crystal; symmetry; system; method; remark; result; experiment
ZrMo3B2C2; Amm2; (110) surface; r²SCAN; -; work function φ 4.1 eV; -
CrAlGe; F222, #22; -; r²SCAN; -; "maximum magnetic moment on an individual atom 2.75 Bohr magnetons; net magnetization 0.14 T; magnitude of the spin polarization at the Fermi level 34 %"; CrAlGe (TiSi2 type, orthorhombic, Fddd): saturation moment per atom 0.138 μB (5 K, Arrott plot)
Ti5Pb3; Cmcm; -; r²SCAN; -; "mass per unit volume 8.93 g/cc; energy above the convex hull of competing phases 42 meV/atom; cohesive energy of the solid 4.09 eV atom⁻¹; total density of states (TDOS) at EF 0.65 per eV per atom"; -
B4C; Cm, #8; element: C; r²SCAN; -; average screening-induced shift of the carbon 1s level 0.13 eV; -
(0001) 8H-SiC surface; -; -; r²SCAN; may be polar; surface energy γ 4.3 J/m^2; SiC (hexagonal, P63mc): mean surface energy 3 J/m²
AsPO4; Pnma, #62; -; G0W0 from r2SCAN (with r2SCAN's spin-orbit coupling added); -; "calculated smallest direct gap from G0W0 with spin-orbit coupling 8.00 eV; smallest vertical gap minus band gap by single-shot GW including spin-orbit effects 0.02 eV"; -
(110) NaAsF6 surface; Fm-3m, #225; -; r²SCAN; -; surface energy γ 0.2 J/m^2; -
CuCd2GaTe4; I-42m; -; r²SCAN; -; formation energy -0.4 eV atom⁻¹; -
(101) As16S17 surface; P1, #1; -; r2SCAN+rVV10; -; surface energy γ 0.1 J/m^2; -
AuCrO4; P-1, #2; -; r2SCAN+U; -; "maximum magnetic moment on an individual atom 0.90 Bohr magnetons; net magnetization 0.00 T; magnetic energy difference ΔE = E_other − EFM (lowest-energy other order) -5 meV per magnetic atom"; -
(331) Co surface; Fm-3m, #225; -; r²SCAN; -; work function φ 4.6 eV; Co (fcc, Fm-3m): work function 5 eV
Ni2TaAl; Fm-3m, #225; -; r²SCAN; -; compression modulus 211 GPa; -
Ba(SH)2; P-3m1, #164; -; diffusion Monte Carlo on cohesion (with LDA's fixed nodes); -; DMC cohesive energy 3.56 eV atom⁻¹; -
(001) α-BaZr(PO4)2 surface; -; -; r2SCAN+rVV10; -; surface energy γ 0.9 J/m^2; -
PbVO3; P4mm, #99; -; r2SCAN+U; -; "maximum magnetic moment on an individual atom 0.71 Bohr magnetons; net magnetization 0.00 T; magnetic energy difference ΔE = E_other − EFM (lowest-energy other order) -16 meV per magnetic atom"; -
La2MgIr2; C2/c, #15; -; r²SCAN; -; "mass per unit volume 9.75 g/cc; energy above the convex hull of competing phases 28 meV/atom; cohesive energy of the solid 5.44 eV atom⁻¹; total density of states (TDOS) at EF 0.39 per eV per atom"; -
Th3Bi2N2; C2/m, #12; -; the RPA on the volume (on r2SCAN's orbitals); -; RPA atomic volume 25.21 Å3/atom; -
Rb2Pb2O3; I2_13, #199; -; r2SCAN+rVV10; -; compression modulus 26 GPa; -
VNiSi; Pnma; double counting: fixed, bands: r2scan, kelvin: 600; r2SCAN+DMFT at 600 K with a fixed double counting; -; percentage of magnetic-ion-derived states at the poorer edge of the DMFT gap Eg, reported as 0 if Eg is zero or set by a wide band 0.00 %; -
Bi2Ga4O9; Pbam; -; r2SCAN+rVV10; -; volume per atom 13 Å3/atom; volume 12.96 Å³/atom (diffraction)
orthorhombic MnCoSi; Pnma; -; r²SCAN; -; compression modulus 168 GPa; -
(11-21) CaNi5 surface; P6/mmm, #191; -; r²SCAN; -; work function φ 4.0 eV; -
Ba2ZnF6; I4/mmm; -; HSE; -; calculated VBM–CBM gap 7.3 eV; -
Li3TeSe3Cl; R3m; -; HSE; -; calculated VBM–CBM gap 2.6 eV; -